Simulation summary

compound; symmetry; case; observed; theory; remark; result
MgCd2ZnO4; No. 6; +5.4% [100]/[010] shear strain; -; DFT-r2SCAN; -; computed smallest direct gap 0.930 eV
LiCoOSe; No. 160; -; -; DFT-PBEsol; -; "C13 18.13 GPa; C33 50.81 GPa; C44 2.70 GPa; ν_H 0.339"
AgCuS; No. 63; under 15 GPa pressure; AgCuS (stromeyerite, Cmcm) at ambient pressure: density 6.33 g/cm³ (calculated from X-ray cell); DFT-PBEsol; -; "mass density 8.309 g/cm³; nearest-neighbor distance averaged over all atoms 2.414 Å; shortest Cu nearest-neighbour distance 2.257 Å; maximum first-shell Cu–neighbour separation r_max 2.257 Å; ΔV/V -22.84 %"
cubic BaZrO3; Pm-3m; -; highest zone-centre phonon 516 cm⁻¹ (cubic perovskite, single crystal, infrared reflectivity with Kramers-Kronig analysis); DFT-PBE; without LO-TO splitting; maximum zone-center phonon frequency (no LO-TO splitting) 476 cm-1
Ga2TeSe; Cm; -; -; PET-OMat-S+D3(BJ) (machine-learned potential); -; mean atomic volume 27 Å³/atom
Ga4Cl7; R-3m; -; -; DFT-PBEsol; -; mean atomic volume 26 Å³/atom
NaGaSSe; -; sheet; -; MS2; -; electronic DOS in a window of about ±0.2 eV centered on the Fermi energy 1.409 states/eV per atom
B3P2As; Imm2; -; -; rev-vdW-DF2; -; "polycrystalline longitudinal elastic wave velocity v_l 9.620 km s⁻¹; polycrystalline transverse sound velocity 6.291 km s⁻¹; Debye temperature from elastic wave velocities 886.0 K"